Computed values

Measurements on YCrO3 (Pnma) find an ordered moment of 2.96 μB (for Cr, 4.2 K). PBE+U predicts that orthorhombic YCrO₃ (remark: not the ground state) has a maximum local spin moment of 2.801 μB.
DFT (PBEsol) predicts that NaGeI3 (P21/m) (remark: doubtful: it relaxed to a cell whose proportions differ from the given one's by over 8%) has a volume per atom of 36.1 Å3/atom.
PBE+D3(BJ) gives Sn₂TiS₃Se₃ (P3m1) a volume per atom of 22.5 Å3/atom.
DFT (PBE) gives NdFeAuSi₃ (P6̄m2) a spin polarization P close to the Fermi level of 66.79 % and a maximum local spin moment of 3.065 μB.
SevenNet-0 (machine-learned potential) predicts that a two-dimensional structure of NbSe₂ (remark: without LO-TO splitting) has a highest Γ-point phonon frequency of 270 1/cm.
PET-OMat-S (machine-learned potential) predicts that Al₃BiAsSb (P3m1) has a bulk modulus B of 49 GPa.
Experiment gives WO3 (P4/nmm) a volume of 13.83 Å³/atom (diffraction). revTPSS gives WO₃ (P2₁/c) a volume per atom of 14.0 Å3/atom.
DFT (PBE) gives MoVSe₄ (P6̄m2) a maximum local spin moment of 1.198 μB.
As measured, unstrained Si3N4 (P31c) has a volume of 10.49 Å³/atom (diffraction). GFN1-xTB (tight binding) gives α-Si₃N₄ (P31c) (-1% isotropic strain within the (0001) plane) a volume per atom of 11.3 Å3/atom.
HSEsol gives GeSnSSe (R3m) (at 4 gigapascals) (remark: doubtful: the step to a band edge, which was taken from another method's bands, may not hold here) a calculated band gap Eg of 0.26 eV.
r2SCAN meta-GGA predicts that half-Heusler YNiSb has an electron effective mass of 0.77 m_e.
DFT (PBE) gives tetragonal InTe (I4/mcm) (remark: without LO-TO splitting) a highest Γ-point phonon frequency of 177 1/cm.
LAK predicts that a two-dimensional structure of C has a mean 2D Young's modulus of 364.9 N/m.
DFT (PBE) predicts that NiMo (P6̄m2) (fixed NiFe cell) has a total magnetic moment per atom of 0.00 Bohr magnetons per atom.
WC predicts that CoMnNiS₄ (Imma) (remark: doubtful: it includes the strain energy of another functional's geometry) has a formation energy of -0.62 eV per atom.
DFT (PBEsol) gives Al₄P₃As (Cm) a hole effective mass (harmonic mean over directions) of 0.316 m_e, an isotropic shear modulus μ (Hill approximation) of 44.14 GPa and an E_VRH of 112.5 GPa.
DFT (PBE) gives Fe₂Pt₃Ni₃ (Cmmm) (at 15 gigapascals) a lattice parameter a of 7.441 Å, a unit cell dimension b of 7.467 Å, a cell length c of 3.557 Å, a crystallographic density Dx of 14.67 g/cc, a ⟨dNN⟩ of 2.544 Å and a smallest first-neighbour distance of nickel of 2.508 Å.
rSCAN predicts that CoCu (R3̄m) has a total magnetic moment per atom of 0.90 Bohr magnetons per atom.
r2SCAN meta-GGA predicts that TaW₆ (C2/m) (-3.6% isotropic strain within the (001) plane) (remark: doubtful: the k-mesh, or the interpolation on it, may be too coarse) has a D(E) averaged from about 0.2 eV below to about 0.2 eV above EF of 0.375 states/eV per atom.
DFT-LDA predicts that Li₆NBr₃ (C2/m) has an energy per atom referenced to the I4/m structure of 2.38 meV per atom.
DFT (PBEsol) gives Ti₃V₂N₅ (R3̄m) (at 5 gigapascals) a volume per atom of 8.8 Å3/atom.
DFT (PBE) predicts that W₂MoO₉ (P3̄m1) (+2.4% isotropic strain within the (0001) plane) has a lattice parameter a of 5.544 Å, a cell length c of 6.448 Å, a crystallographic density Dx of 5.879 g/cc, a ⟨dNN⟩ of 1.926 Å, a smallest first-neighbour distance of tungsten of 1.930 Å and a d_max from W to its first coordination shell of 1.930 Å.
GFN1-xTB (tight binding) predicts that SiSn (F4̄3m) has an energy per atom referenced to the P3̄m1 structure of 127.7 meV per atom.
DFT-LDA predicts that a two-dimensional structure of Lu₂CNIBr has a D(E) averaged from about 0.2 eV below to about 0.2 eV above EF of 0.162 states/eV per atom.